Crystal & Space group & System & Theory & Atomic volume [A^3/atom] & experiment \\
\hline
Cu & Fm-3m & - & MS2 & 11.3 & volume = 11.60 Å³/atom (diffraction) \\
δ-niobium nitride & - & - & r2SCAN & 11.0 & volume = 10.52 Å³/atom (diffraction) \\
tetragonal HgSeTe$_2$Zn$_2$ & I$\bar{4}$m2, No. 119 & - & PBE & 29.7 & - \\
trigonal magnesium silicon nitride (MgSiN$_2$) & P3m1, No. 156 & - & SevenNet-l3i5 (machine-learned potential) & 11.2 & - \\
Y2InN3 & I4/mmm & - & PBE & 14.2 & - \\
trigonal CMo$_3$N$_4$Ta$_2$ & P3m1, No. 156 & - & PET-OMat-S (machine-learned potential) & 10.6 & - \\
Hg2CdTe3 & C2 & - & PBE & 33.8 & - \\
tetragonal rutile tin dioxide & - & - & PET-OMat-S (machine-learned potential) & 12.6 & volume = 11.92 Å³/atom (diffraction) \\
cubic CaHfO$_6$PbZr & F$\bar{4}$3m, No. 216 & - & PBE & 14.2 & - \\
half-Heusler niobium iron antimonide & - & uniaxial strain ε = +1.5% along [001] & PBEsol & 17.2 & - \\
orthorhombic CdS$_2$Te$_2$Zn$_3$ & Cmm2, No. 35 & - & PBEsol & 24.7 & - \\
orthorhombic NbO$_4$V & Pmmm, No. 47 & magnetic ordering: ferromagnetic & PBE & 11.2 & - \\